Calculated properties

Co2RhAl3 (Cmmm) (on the lattice of Ru2RhAl3) was studied in GGA-PBEsol, where its mean density of states in a window of roughly ±0.2 eV centred on EF equals 0.537 states/eV per atom.

NiSi2P3 (Imm2, No. 44) (uniaxial [100] strain of +3%) was studied in HSE (remark: without LO-TO splitting), where its highest-frequency Γ mode without LO–TO splitting equals 526 cm⁻¹.

In2Al4P3As3 (P3m1, No. 156) was studied in OFR2 (remark: doubtful: it includes the strain energy of another functional's geometry), where its ΔHf equals -0.5 eV/atom.

LiZnSO4F (C2/c, No. 15) was studied in r²SCAN (remark: without LO-TO splitting), where its highest-frequency Γ mode without LO–TO splitting equals 1159 cm⁻¹.

CsK3AuCl3 (Pm-3m, No. 221) (-1.5% (111) biaxial strain) was studied in LDA, where its volume equals 32 Å^3/atom.

Within r²SCAN, TaCr2SiC4 (P3m1, No. 156) (under an applied pressure of 4.5 GPa) is found to have a magnetic moment of 0.5 μB/atom.

Within GGA-PBEsol, Y2Ag2Se3S (Cm, No. 8) (under an applied pressure of 8 GPa) is found to have a volume of 21 Å^3/atom.

lanthanum nitride (P6_3/mmc, No. 194) was studied in r²SCAN, where its volume equals 21 Å^3/atom. Experiment gives LaN (Fm-3m) a volume of 18.30 Å³/atom (diffraction).

LuSe2 (C2/m) was studied in r²SCAN, where its lowest q = 0 optical phonon frequency ν_opt (minus sign if imaginary) equals 55.48 cm⁻¹, its average ε∞ equals 7.817 and its mean long-wavelength refractive index equals 2.796.

Within GFN1-xTB (tight binding), Pb3SnTe4 (R-3m) is found to have an isotropic shear modulus μ (Hill approximation) of 52.49 GPa, a Hill Young's modulus EH of 134.0 GPa, a C11 of 172.5 GPa, a C12 of 36.40 GPa, a C13 of 89.37 GPa and a C33 of 123.5 GPa.

Within GGA-PBEsol, copper(II) sulfide (P6_3mc, No. 186) is found to have a mean density of states in a window of roughly ±0.4 eV centred on EF of 0.756 states/eV per atom.

In2Ga5AlP8 (P3m1, No. 156) was studied in PET-MAD-S 1.6 (machine-learned potential), where its volume equals 22 Å^3/atom.

PdSnSe4 (C2/m, No. 12) was studied in HSE06+D3(BJ), where its volume equals 22 Å^3/atom.

WNbC2 (Amm2) (on the lattice of WMoC2) was studied in PBEsol+DMFT, where its theoretical Eg equals 0.0 eV.

CoAgTe4 (P2/m, No. 10) (under an applied pressure of 1 GPa) was studied in GGA-PBEsol (remark: without LO-TO splitting), where its highest-frequency Γ mode without LO–TO splitting equals 246 cm⁻¹.

Ti2Ru3RhAl2 (P4/mmm, No. 123) was studied in LDA, where its ΔHf equals -0.9 eV/atom.

Ta3NbCo4Ge4 (P-43m) (-0.5% uniaxial strain along [110]) was studied in GGA-PBEsol, where its lowest q = 0 optical phonon frequency ν_opt (minus sign if imaginary) equals 120.9 cm⁻¹.

Within GGA-PBEsol, Pd4Cu2InSn (Cmmm, No. 65) is found to have a longitudinal wave speed cL in a polycrystal of 4.683 km s⁻¹, an isotropic aggregate VS of 2.234 km s⁻¹ and a θD^el of 303.5 K.

Within SOGGA11, Sc2ZnO4 (R3m, No. 160) is found to have a θD^el of 497.3 K.

Within r²SCAN, BaCdOSe (P6_3mc, No. 186) is found to have a density ρ of 5.607 g/cm³, an avg. NN distance rNN of 2.387 Å, a lattice constant a of 4.308 Å, a lattice parameter c of 12.70 Å and an avg. NN distance at the Se site (3 neighbors) of 2.684 Å.

LiLaTe2 (R-3m, No. 166) was studied in GGA-PBEsol, where its static εr equals 20.

Ag4SiGeSe5S (Cm, No. 8) was studied in SevenNet-l3i5 (machine-learned potential), where its K0 equals 43 GPa.

HfNbMo2N4 (P2/m, No. 10) was studied in PET-MAD-S 1.6 (machine-learned potential), where its isotropic shear modulus μ (Hill approximation) equals 180.9 GPa, its Hill Young's modulus EH equals 445.8 GPa, its νH equals 0.232, its longitudinal wave speed cL in a polycrystal equals 7.170 km s⁻¹, its isotropic aggregate VS equals 4.234 km s⁻¹ and its θD^el equals 634.1 K.

Within r²SCAN, Mg2Cd4TeSSe4 (C2/m) (-2.25% biaxial strain in the (001) plane) (remark: without LO-TO splitting) is found to have a highest-frequency Γ mode without LO–TO splitting of 239 cm⁻¹.

HfPd5 (Cmmm, No. 65) (at the lattice parameters of TiPd5) was studied in MACE-MPA-0 (machine-learned potential), where its lowest q = 0 optical phonon frequency ν_opt (minus sign if imaginary) equals 110.5 cm⁻¹.

Within LDA, BaNi2Sn2O7 (I4/mmm, No. 139) (remark: not the ground state) is found to have a theoretical Eg of 0.0 eV.

Within GGA-PBEsol, LaYO4 (P1) (+4.5% biaxial strain in the (010) plane) is found to have a theoretical Eg of 2.4 eV.

Be2Zn3S3Te2 (R3m, No. 160) was studied in GGA-PBEsol, where its ΔHf equals -0.6 eV/atom.

wolframite-type ScNbO4 (P2/c) was studied in WC, where its theoretical Eg equals 3.3 eV. When it is measured, the band gap is 4.8 eV (monoclinic wolframite-type, powder, UV-vis diffuse reflectance).

BaCaZnTe3 (Cmcm, No. 63) (shear strain of +4.5% between the [001] and [100] directions) was studied in GGA-PBEsol, where its elastic strain energy equals 4.113 meV per atom and its shear stress equals 0.917 GPa.

PbZnCd2Se2Te2 (Cm, No. 8) was studied in GGA-PBEsol, where its me* equals 0.19 m_e.

Fe2PtPd (P4/mmm, No. 123) (+1.6% (001) biaxial strain) was studied in BLYP+SOC, where its magnetic moment equals 1.6 μB/atom.